[DFT (PBEsol)] (110)-oriented Fe2Ni3Cu surface (No. 123), thickness t = 5.3 Å: total magnetic moment per atom = 1.28 μ_B/atom
[r²SCAN+rVV10] Co2Pt6Ni (Fmmm): total magnetic moment per atom = 0.81 μ_B/atom
[r2SCAN meta-GGA] (101)-oriented Cs2VCl4Br2 surface (No. 139), thickness t = 11.9 Å: total magnetic moment per atom = 0.11 μ_B/atom
[r2SCAN meta-GGA] (100)-oriented URu2Si2 surface (No. 139), thickness t = 6.2 Å (remark: not the ground state): total magnetic moment per atom = 0.54 μ_B/atom
[PBEsol+SOC] (110)-oriented Co3CuAl4 surface (No. 10), thickness t = 4.6 Å: total magnetic moment per atom = 0.15 μ_B/atom
[DFT-LDA] NaCrSe2 (No. 160): total magnetic moment per atom = 0.75 μ_B/atom; vs measured: NaCrSe2 (R-3m): saturation moment per atom = 0.75 μB (single crystal, in a saturating field, 2 K, SQUID magnetometry)
[DFT (PBEsol)] Fe6Co2N (I4/mmm), (101) surface, 4.1 Å film: total magnetic moment per atom = 2.00 μ_B/atom
[DFT (PBEsol)] Ni5PdAgBi (No. 38): total magnetic moment per atom = 0.14 μ_B/atom
[r2SCAN meta-GGA] iron(II) niobate (FeNb2O6) (No. 12): total magnetic moment per atom = 0.44 μ_B/atom
[N12] Mn4Fe3CoAl4 (No. 107): total magnetic moment per atom = 0.59 μ_B/atom
[EV93] Mn2AlO6, (10-10) thin film, about 8 Å thick, orientation given in the ordered crystal's axes, with iron in place of the outermost manganese: total magnetic moment per atom = 0.44 μ_B/atom
[r2SCAN meta-GGA] AgMnSe2 (No. 160) (remark: not the ground state): total magnetic moment per atom = 1.00 μ_B/atom